| Crystal | Symmetry | Case | Theory | Remark | Calculated bandgap energy [eV] | experimental value |
|---|---|---|---|---|---|---|
| TiVMo₂O₆ | R3, #146 | -1% uniaxial deformation along [0001] | HSE | doubtful | 0.00 | - |
| powellite (calcium molybdate) | - | +2% (001) biaxial strain, out-of-plane dimension fixed | HSE06@PBE | - | 5.24 | unstrained CaMoO4 (tetragonal scheelite, I41/a): band gap = 3.79 eV (powder, UV-vis diffuse reflectance) |
| Ga₄Al₄Te₃SeS₄ | P3m1, #156 | -4.5% uniaxial deformation along [112̄0] | LDA | - | 0.38 | - |
| Ag₂ZnSiS₂Te₂ | Fmm2, #42 | - | sX-LDA | - | 0.30 | - |